First-principles data

| compound | symmetry | method | remark | result | expt. |
|---|---|---|---|---|---|
| ZrW2O8 (zirconium tungstate) | No. 198 | HSE06 hybrid DFT | - | formation energy from the elements -2.5 eV/atom | - |
| FeBr2 (ferrous bromide) | No. 164 | revPBE+D3 | D3 may have made this false | mean atomic volume 24 Å³/atom | volume 25.63 Å³/atom (293 K, diffraction) |
| K2ReH9 (potassium nonahydridorhenate(VII)) | No. 189 | HSE06 hybrid DFT | - | calculated Eg (direct) 6.53 eV | - |
| alpha-BaZn2As2 | - | rev-vdW-DF2 | - | calculated band-gap energy 0.2 eV | BaZn2As2 (tetragonal ThCr2Si2-type (beta), I4/mmm): band gap 0.23 eV (ceramic, four-probe dc conductivity) |
| Co2Si | Pnma | RPBE | - | mean atomic volume 11 Å³/atom | volume 10.89 Å³/atom (diffraction) |
| β-strontium cyanamide | No. 166 | DFT-LDA | - | formation energy from the elements -1.0 eV/atom | SrCN2 (phase not stated): formation enthalpy -72.5 kcal/mol (298 K) |
| zinc blende mercuric selenide | No. 216 | revPBE+D3 | - | longitudinal acoustic velocity (vL) 2.82 km/s; speed of sound (shear) 1.16 km/s; Debye temp. 125 K | Debye temperature 152 K (zinc blende, from elastic constants) |
| alpha-tin | - | r2SCAN meta-GGA | - | cohesive energy (Ec) 3.26 eV/atom | cohesive energy 303 kJ/mol, or 3.14 eV per atom (diamond structure) |
| cubic cadmium(II) fluoride | - | r2SCAN+D4 | - | total (electronic + ionic) dielectric constant 8 | static permittivity 8.33 (300 K, at 0.1-10 MHz) |
| Rh2VSn | I4/mmm | DFT-LDA | - | net magnetic moment μ 0.3 μB per atom | - |
| full-Heusler Co2FeSi | - | OFR2 | - | spin moment of cobalt 1.44 μ_B; spin moment of iron 2.89 μ_B | ordered moment 1.2 μB (L2_1 full Heusler, for Co, 300 K, XMCD at L2), ordered moment 2.6 μB (L2_1 full Heusler, for Fe, 300 K, XMCD at L2) |
| Na2SrGeS4 | R3c | r2SCAN0 | - | calculated band-gap energy 4.9 eV | band gap 3.8 eV (powder, optical absorption edge) |